[r2SCANh] BaCrF5 (P212121): volume = 13.9 Å³ per atom
[r2SCAN] La6Rh3Au (P21/m): volume = 29.7 Å³ per atom
[r2SCAN+rVV10] Ba3Co(CN)3 (P6_3/m, No. 176): volume = 20.3 Å³ per atom
[r2SCAN] Zr36N (P-3m1, No. 164), non-spin-polarized: volume = 23.0 Å³ per atom
[r2SCAN] TlSe-type In0.5Ga0.5Se (I4/mcm, No. 140): volume = 26.1 Å³ per atom
[r2SCAN] SrPt4As6 (C2/c): volume = 19.8 Å³ per atom
[r2SCAN] MnPd5Si (P4/mmm, No. 123): volume = 15.0 Å³ per atom
[r2SCANh] Lu16O15Se8S (Cm, No. 8): volume = 16.6 Å³ per atom
[r2SCAN] Pd5Sb2 (P63cm), no spin: volume = 17.9 Å³ per atom [observed: Pd5Sb2 (P63cm): volume = 16.54 Å³/atom (diffraction)]
[r2SCAN+rVV10] Ag3AsS4 (Pmn2_1, No. 31): volume = 21.8 Å³ per atom [observed: volume = 22.33 Å³/atom (diffraction)]
[r2SCAN+rVV10] Ba2SrI6 (P-62m, No. 189): volume = 39.8 Å³ per atom
[optB86b-vdW] Pt17SiO36 (P-3m1, No. 164): volume = 11.7 Å³ per atom
[r2SCAN] Fe9Co7 (Pm-3m, No. 221): volume = 11.4 Å³ per atom
[r2SCAN+U+rVV10] PdSn3O8 (R-3m, No. 166): volume = 12.2 Å³ per atom
[r2SCAN] Mg2Pb (Pnma): volume = 24.6 Å³ per atom [observed: Mg2Pb (Fm-3m): volume = 26.62 Å³/atom (diffraction)]
[revTPSS] BaPtSi2 (Pmmn): volume = 22.1 Å³ per atom
[r2SCAN+rVV10] ilmenite NaBiO3: volume = 14.1 Å³ per atom [observed: volume = 14.31 Å³/atom (diffraction)]
[r2SCAN] ordered Mg0.75Cd0.25O (Pmn2_1, No. 31): volume = 12.8 Å³ per atom
[r2SCAN+rVV10] Ba5In2Bi6 (Pbam): volume = 39.8 Å³ per atom
[r2SCAN] La6UO12 (R-3, No. 148): volume = 16.7 Å³ per atom [observed: volume = 16.62 Å³/atom (diffraction)]
[r2SCAN] thortveitite (Sc2Si2O7) (C2/m), no spin: volume = 11.5 Å³ per atom [observed: Sc2Si2O7 (C2/m): volume = 11.47 Å³/atom (diffraction)]
[r2SCAN] Ca3Al2Si2 (Immm): volume = 24.5 Å³ per atom [observed: volume = 23.85 Å³/atom (diffraction)]
[r2SCAN+rVV10] K2NiF4-type Sr2ZrO4: volume = 15.3 Å³ per atom
[r2SCAN+rVV10] BiAsS3 (P212121): volume = 24.3 Å³ per atom